Benchmark for Zn3P2S8 (P-4n2)

Lattice constant c. Calculations give 9.192 Å with PBE, 9.109 Å with HSE06, 9.117 Å with PBE0, 9.103 Å with r²SCAN-L, 9.014 Å with HSEsol, 9.077 Å with r²SCAN+D4, 9.07 Å with r²SCAN0, 9.098 Å with r2SCAN, 8.996 Å with LDA, 9.263 Å with revPBE, 9.072 Å with r²SCAN+D3, 9.085 Å with SCAN, 9.047 Å with PBEsol and 9.086 Å with OFR2. In the lab it is 9.053 Å (diffraction).